Calculated properties

[rev-vdW-DF2] Ge2SbGaTe5 (P3m1), +3% biaxial strain in the (0001) plane: volume per atom = 28.9 Å^3/atom
[GGA-PBEsol] HFeS2 (P-1), at 6 GPa: volume per atom = 11.9 Å^3/atom
[SevenNet-0+D3(BJ) (machine-learned potential)] ordered In0.5Ga0.5Se0.5Te0.5 (R3m), (0001)-plane biaxial strain: -2%: volume per atom = 28.6 Å^3/atom
[revTPSS] Nb3MoRu5Co3 (Pmm2), +2% [001] uniaxial strain: volume per atom = 13.9 Å^3/atom
[PBE+D3(BJ)] NaTl (Fd-3m): volume per atom = 26.0 Å^3/atom; vs lab value: volume 26.19 Å³/atom (diffraction)
[PET-OMAD-S (machine-learned potential)] ordered In0.2Al0.8P0.4As0.6 (R3m): volume per atom = 22.8 Å^3/atom
[MACE-MPA-0 (machine-learned potential)] Zr3NbTi4Si8 (Pmm2), (001)-plane biaxial strain: -1.6%: volume per atom = 15.9 Å^3/atom
[DFT-LDA] PbSnSTe (Pmm2), (001)-plane biaxial strain: +0.5%: volume per atom = 29.3 Å^3/atom